First-principles data

CdCl2-type nickel iodide (R-3m, no. 166); PBE+D3; mean atomic volume 27.6 Å³ per atom
CuV2S4 (Fd-3m); OFR2 (remark: in its own antiferromagnetic order); total magnetic moment per atom 0.00 μ_B/atom
orthorhombic zinc silicon nitride; HSE06 hybrid DFT; a-axis length 5.239 Å; length of lattice vector b 6.264 Å; c 5.018 Å [experiment: a = 5.246, b = 6.28, c = 5.022 Å (powder XRD, on the paper's own axes)]
GdAgGe (P-62m, no. 189); B3LYP (remark: in its own antiferromagnetic order); total magnetic moment per atom 0.00 μ_B/atom
PtPb (P63/mmc); r2SCAN meta-GGA; E_form -0.31 eV per atom [experiment: formation enthalpy = -69 kJ/mol (give or take 0.034, by direct synthesis calorimetry)]
rutile NiF2 (P42/mnm); revPBE+D3 (remark: D3 may have made this false); bulk modulus 107 GPa [experiment: bulk modulus = 120.71 GPa (rutile, 300 K, adiabatic, Hill average from single-crystal elastic constants, ultrasonic pulse)]
Ca2Fe2O5 (dicalcium ferrite) (Pnma, no. 62); r2SCAN meta-GGA; mean atomic volume 12.3 Å³ per atom [experiment: volume = 12.38 Å³/atom (diffraction)]
Zr2Ag (I4/mmm, no. 139); LAK; E_form -0.02 eV per atom
Eu3S4 (europium(II,III) sulfide) (I-43d, no. 220); B3LYP; mean atomic volume 24.9 Å³ per atom [experiment: volume = 22.14 Å³/atom (diffraction)]
LiSrAlF6 (P-31c); DFT (PBEsol); mean atomic volume 12.7 Å³ per atom
Ni2ZrAl (Fm-3m); r2SCAN+D3; spin moment of nickel 0.00 μB
Pt2B (P63/mmc, no. 194); BLYP; total magnetic moment per atom 0.00 μ_B/atom
SrIn2As2 (P63/mmc, no. 194); RPBE; elastic constant C33 75.7 GPa; elastic constant C44 24.6 GPa; elastic constant C66 27.9 GPa
grossite (calcium dialuminate); r2SCAN+D3; mean atomic volume 12.3 Å³ per atom [experiment: volume = 12.32 Å³/atom (diffraction)]
marcasite-type OsP2 (Pnnm); r2SCAN meta-GGA; mean atomic volume 14.8 Å³ per atom [experiment: volume = 14.45 Å³/atom (120 K, diffraction)]
vacancy-ordered double perovskite cesium tellurium iodide, on the r2SCAN+rVV10 structure; G0W0@r2SCAN, plus r2SCAN's shift by spin-orbit coupling; theoretical energy band gap 2.00 eV [experiment: optical gap = 1.52 eV (optical)]
antifluorite magnesium germanide; AM05; P-wave velocity 5.97 km s⁻¹; speed of sound (shear) 3.77 km s⁻¹; θ_Debye 443 K [experiment: Debye temperature = 363 K]
WOCl4 (tungsten oxytetrachloride) (I4, no. 79); r2SCAN+D4; mean atomic volume 23.8 Å³ per atom [experiment: volume = 23.94 Å³/atom (diffraction)]
ZrGeTe4 (Cmc21, no. 36); optB86b-vdW; mean atomic volume 29.5 Å³ per atom [experiment: volume = 29.04 Å³/atom (150 K, diffraction)]
Bi6Cu3S10I (Pnma, no. 62); SCAN; mean atomic volume 24.1 Å³ per atom [experiment: volume = 23.98 Å³/atom (296 K, diffraction)]
orthorhombic palladium monogermanide; HSE06+D3; a-axis length 5.688 Å; length of lattice vector b 3.495 Å; c 6.147 Å [experiment: a = 5.782, b = 3.481, c = 6.259 Å (on the paper's own axes)]
β-Ga2O3 (C2/m); RPBE; elastic constant C33 293 GPa; elastic constant C44 35.9 GPa; elastic constant C66 86.7 GPa
tetragonal iron telluride (P4/nmm, no. 129); r2SCAN+D3 (remark: D3 may have made this false); spin moment of iron 3.07 μB [experiment: ordered moment = 2.3 μB (for Fe, approximate)]
filled skutterudite LaRu4P12; PBE0; a-axis length 8.031 Å [experiment: a = 8.06 Å (powder)]
NH4Cl (P-43m); r2SCAN0; theoretical minimum vertical gap between the valence and conduction bands 7.60 eV
LuPd3 (Pm-3m, no. 221); revPBE; mean atomic volume 17.5 Å³ per atom [experiment: volume = 16.35 Å³/atom (diffraction)]
pyrite-type manganese ditelluride (Pa-3, no. 205); HSEsol; a-axis length 6.894 Å [experiment: a = 6.951 Å (pyrite)]
Ba3Tb2P4S16 (Pbcn, no. 60); optB88-vdW; a-axis length 19.152 Å; length of lattice vector b 10.290 Å; c 12.671 Å [experiment: a = 19.113, b = 10.261, c = 12.616 Å (293 K, diffraction, on the paper's own axes)]
tetragonal thallium monosulfide (I4/mcm, no. 140), on the r2SCAN+rVV10 structure; HSE06 with spin-orbit coupling; theoretical energy band gap 1.04 eV [experiment: band gap = 0.9 eV]
orthorhombic calcium stannate; HSE06, corrected for spin-orbit coupling; theoretical energy band gap 4.23 eV [experiment: band gap = 4.6 eV (powder, diffuse reflectance)]
cristobalite-type boron phosphate (I-4, no. 82); PBE0; mean atomic volume 10.7 Å³ per atom [experiment: volume = 10.38 Å³/atom (diffraction)]
zircon-type yttrium orthovanadate; RPBE (remark: the highest of several in any direction); LO phonon frequency at Γ 908 cm⁻¹